DFT results

baddeleyite-type TiO₂ in P2₁/c, No. 14
functional: PBEsol0
computed minimum direct band gap: 4.584 eV
experiment: TiO2 (anatase, I41/amd): smallest direct gap 3.98 eV (experiment quoted from earlier work)

Li2TaNbO6 in R3, +2% biaxial strain in the (0001) plane
functional: GGA-PBEsol
computed minimum direct band gap: 3.459 eV

ordered Cd₀.₂₅Mg₀.₇₅Te in Cm, No. 8
functional: GGA-PBEsol
computed minimum direct band gap: 1.760 eV
experiment: Cd0.25Mg0.75Te (alloy, F-43m): band gap 2.8 eV (film)

ZrTiO4 in P2/c, +2% biaxial strain in the (010) plane
functional: BLYP
computed minimum direct band gap: 2.895 eV
experiment: unstrained ZrTiO4 (alloy, Pbcn): band gap 3.65 eV (diffuse reflectance at room temperature)

Ga₂AlN₃ in Cm, No. 8, +4.5% (100) biaxial strain
functional: HSE06@PBE
computed minimum direct band gap: 3.087 eV
experiment: Ga2AlN3 (alloy, P63mc): band gap 4.09 eV (film, photoluminescence peak)

GeSi2S6 in C222
functional: GGA-PBEsol
computed minimum direct band gap: 1.284 eV

Zr2SiGeO8 in I-4
functional: GGA-PBEsol
computed minimum direct band gap: 4.221 eV

LaBrCl2 in Pm, +3% uniaxial strain along [100], other dimensions held
functional: PBE0@PBE
computed minimum direct band gap: 6.809 eV